DFT results

formula; space group; system; functional; remark; result; expt.
trigonal LaYS₃ (lanthanum yttrium sulfide); #156; +0.5% [112̄0] uniaxial strain; DFT-LDA; -; theoretical energy band gap 1.97 eV; unstrained LaYS3 (P21/m): band gap = 2.0 eV (at an unstated temperature)
tetragonal HfTeF₂; #123; -1% isotropic strain within the (001) plane; DFT (PBEsol); -; V/N 22.6 Å^3/atom; -
orthorhombic W-Mo compound WMo; #38; -0.75% [010] uniaxial strain; PET-OMat-S (machine-learned potential); -; "strain energy per atom 1.142 meV per atom; axial stress under uniaxial loading (tensile positive) -2.968 GPa"; -
orthorhombic PbHgSSe; #25; -; DFT (PBEsol); -; V/N 25.2 Å^3/atom; -
CuAu-type InGaAs₂; -; -0.75% isotropic strain within the (001) plane; DFT (PBEsol); -; V/N 25.2 Å^3/atom; -
cubic Ni-Cu-Ag compound Ni₂CuAg; #216; -; r2SCAN meta-GGA; -; "mean density of states in a window of roughly ±0.2 eV centred on EF 1.028 states/eV per atom; Fermi velocity averaged over the Fermi surface 2.280 10⁵ m/s; spin polarization ratio near the Fermi energy -66.20 %; maximum local spin moment 0.503 Bohr magnetons"; -
tetragonal HfTiO₄ (hafnium titanate); #115; -; BLYP; doubtful: it includes the strain energy of another functional's geometry; formation energy per atom -3.32 eV per atom; HfTiO4 (orthorhombic alpha-PbO2 type, disordered, Pbcn): formation enthalpy = -2034 kJ/mol (powder, 298 K, oxide-melt solution calorimetry with tabulated oxide enthalpies)
hexagonal EuGe₂ (europium digermanide); #191; +1% isotropic strain within the (0001) plane; DFT-LDA; doubtful; "mean density of states in a window of roughly ±0.2 eV centred on EF 0.790 states/eV per atom; spin polarization ratio near the Fermi energy 49.51 %"; -
trigonal CdMn₂SiO₆; #164; -; DFT (PBEsol); not the ground state; V/N 10.8 Å^3/atom; -
SnGeSi2O8; Imm2; at 15 GPa; TPSS; -; V/N 8.9 Å^3/atom; -
rhombohedral ScAlO₃ (scandium aluminate); #155; -2.4% [0001] uniaxial strain; optB88-vdW; doubtful; CBM effective mass 1.30 m0; -
orthorhombic SiGe; #38; +2.4% isotropic strain within the (100) plane; PBE0; -; theoretical energy band gap 1.28 eV; Si0.5Ge0.5 (alloy, amorphous): optical gap = 1.43 eV (film, hydrogenated a-Si,Ge:H, about 50 at.% Ge, magnetron sputtered, Tauc plot)